Calculated properties

tantalum selenide (TaSe2) in R-3m, under biaxial strain of +3% in the (0001) plane, other dimensions fixed
functional: optB88-vdW
DOS within ~0.2 eV of EF: 0.678 states/eV per atom
average electron speed at the Fermi level: 4.095 10⁵ m/s
E_strained − E_unstrained: 19.30 meV/atom
mean in-plane stress σ∥ (positive = tensile): 4.090 GPa

rhombohedral Bi2Se3 in R-3m, -3% uniaxial strain along [0001]
functional: rVV10
remark: without LO-TO splitting
highest Γ-point phonon frequency: 168 cm⁻¹
experiment: unstrained Bi2Se3 (rhombohedral tetradymite, R-3m): highest zone-centre phonon 178.2 cm⁻¹ (single crystal, 10 K, Raman scattering)

magnesium indium sulfide (MgIn2S4) in P-42m
functional: PBEsol
cell volume per atom: 25 Å³ per atom
experiment: MgIn2S4 (Fd-3m): volume 21.80 Å³/atom (diffraction)

Y-Sc-Pt-Pd compound YScPtPd in F-43m
functional: PBEsol
DOS within ~0.2 eV of EF: 0.630 states/eV per atom
average electron speed at the Fermi level: 5.860 10⁵ m/s
VRH shear modulus G: 29.93 GPa
E_Hill: 83.01 GPa
elastic modulus C11: 166.7 GPa
elastic modulus C12: 100.3 GPa